First-principles data

| crystal | symmetry | case | method | remark | result | lab value |
|---|---|---|---|---|---|---|
| Bi$_2$RuAlO$_6$ | Fm-3m | - | DFT (r2SCAN) | - | near-Fermi-level density of states (DOS, window half-width ≈ 0.2 eV) 0.319 states/eV per atom; spin polarization near the Fermi level -87.09 % | - |
| ordered Sn$_{0.25}$Ge$_{0.625}$Si$_{0.125}$ | P3m1 | +2.4% shear strain between [0001] and [11-20] | DFT-PBEsol | - | near-Fermi-level density of states (DOS, window half-width ≈ 0.2 eV) 0.121 states/eV per atom; E(ε) − E(0) 1.361 meV atom⁻¹; τ 0.727 GPa | - |
| SnMgTiTe4 | R3m | - | vdW-DF-C09 | - | near-Fermi-level density of states (DOS, window half-width ≈ 0.2 eV) 0.493 states/eV per atom; spin polarization near the Fermi level 55.04 %; largest local magnetic moment (spin contribution) 0.361 μ_B | - |
| Re2S3Se | P3m1 | - | r2SCAN+rVV10 | - | near-Fermi-level density of states (DOS, window half-width ≈ 0.2 eV) 0.750 states/eV per atom | - |
| L10 PdFe | - | - | DFT (LDA) | - | near-Fermi-level density of states (DOS, window half-width ≈ 0.2 eV) 0.638 states/eV per atom; mean Fermi speed 4.667 10⁵ m/s; spin polarization near the Fermi level -52.72 %; largest local magnetic moment (spin contribution) 2.726 μ_B | ordered moment = 3.01 μB (for Fe, extrapolated from room temperature to 0 K, by neutron diffraction) |
| BaSrFeBiSe6 | F-43m | at 1.5 GPa | DFT-PBEsol | - | near-Fermi-level density of states (DOS, window half-width ≈ 0.2 eV) 0.828 states/eV per atom; spin polarization near the Fermi level -27.58 %; largest local magnetic moment (spin contribution) 2.358 μ_B | - |
| MgCu$_2$S$_2$Se | P3m1 | - | DFT-PBE | - | near-Fermi-level density of states (DOS, window half-width ≈ 0.2 eV) 0.788 states/eV per atom | - |
| SrHfP$_2$ | R-3m | at 1.5 GPa | LDA+U | - | near-Fermi-level density of states (DOS, window half-width ≈ 0.2 eV) 0.158 states/eV per atom; mean Fermi speed 6.130 10⁵ m/s | - |
| InAl$_5$ | C2/m | +1.5% uniaxial strain along [001] | DFT-PBE | - | near-Fermi-level density of states (DOS, window half-width ≈ 0.2 eV) 0.430 states/eV per atom; E(ε) − E(0) 0.598 meV atom⁻¹; uniaxial normal stress (compression negative) 0.785 GPa | - |
| MgFeO$_2$ | R-3m | +2% uniaxial strain along [1-100] | DFT (LDA) | - | near-Fermi-level density of states (DOS, window half-width ≈ 0.2 eV) 0.450 states/eV per atom; mean Fermi speed 1.919 10⁵ m/s; spin polarization near the Fermi level -100 %; largest local magnetic moment (spin contribution) 3.650 μ_B | - |
| WHfSSe3 | P3m1 | - | LDA (VWN) | - | near-Fermi-level density of states (DOS, window half-width ≈ 0.2 eV) 0.181 states/eV per atom | - |
| NiCu$_7$ | C2/m | -1.2% biaxial strain in the (001) plane | DFT-PBE | - | near-Fermi-level density of states (DOS, window half-width ≈ 0.2 eV) 0.385 states/eV per atom | - |
| indium bismuthide (InBi) | C2/m | on the lattice of InSb | DFT-PBEsol | - | near-Fermi-level density of states (DOS, window half-width ≈ 0.2 eV) 0.494 states/eV per atom; mean Fermi speed 11.93 10⁵ m/s | - |
| NbWS$_2$Te$_2$ | P-6m2 | - | DFT (r2SCAN) | - | near-Fermi-level density of states (DOS, window half-width ≈ 0.2 eV) 0.666 states/eV per atom | - |
| magnesium silicon nitride (MgSiN$_2$) | P-6m2 | - | PBE+D3(BJ) | - | near-Fermi-level density of states (DOS, window half-width ≈ 0.2 eV) 0.617 states/eV per atom; mean Fermi speed 2.052 10⁵ m/s | - |
| SbO | Pm-3m | - | DFT (LDA) | doubtful | near-Fermi-level density of states (DOS, window half-width ≈ 0.2 eV) 0.223 states/eV per atom | - |
| CoSnH$_3$ | Cmcm | +3% uniaxial strain along [001] | PBE+D3(BJ) | - | near-Fermi-level density of states (DOS, window half-width ≈ 0.2 eV) 0.394 states/eV per atom; E(ε) − E(0) 2.136 meV atom⁻¹; uniaxial normal stress (compression negative) 2.459 GPa | - |
| Mg$_2$Sc | P6$_3$/mmc | - | TPSS | - | near-Fermi-level density of states (DOS, window half-width ≈ 0.2 eV) 1.086 states/eV per atom | - |
| PdCuSn$_2$ | Pnnm | on the lattice of AuCuSn2 | DFT-PBE | - | near-Fermi-level density of states (DOS, window half-width ≈ 0.2 eV) 0.473 states/eV per atom | - |
| SnCuO$_2$ | - | freestanding sheet, +1.5% uniaxial strain in its plane, at right angles to a shortest lattice vector | DFT-PBEsol | doubtful | near-Fermi-level density of states (DOS, window half-width ≈ 0.2 eV) 0.268 states/eV per atom | - |
| Hf$_3$Te$_4$ | R-3m | +1.5% biaxial strain in the (0001) plane, other dimensions held | PBE+D3(BJ) | - | near-Fermi-level density of states (DOS, window half-width ≈ 0.2 eV) 0.776 states/eV per atom; direction-averaged in-plane stress σ$_{ip}$ (positive for tension) 1.514 GPa | - |
| CoZrNi$_2$Si$_4$ | Pm | on the lattice of CoPtNi2Si4 | DFT (r2SCAN) | - | near-Fermi-level density of states (DOS, window half-width ≈ 0.2 eV) 0.347 states/eV per atom | - |
| PdZn$_3$ | P-6m2 | on the lattice of PdAg3 | DFT-PBEsol | doubtful | near-Fermi-level density of states (DOS, window half-width ≈ 0.2 eV) 0.408 states/eV per atom; mean Fermi speed 6.740 10⁵ m/s | - |
| ordered InP$_{0.5}$Sb$_{0.5}$ | P4/mmm | - | DFT-PBE | - | near-Fermi-level density of states (DOS, window half-width ≈ 0.2 eV) 0.616 states/eV per atom; mean Fermi speed 7.151 10⁵ m/s | - |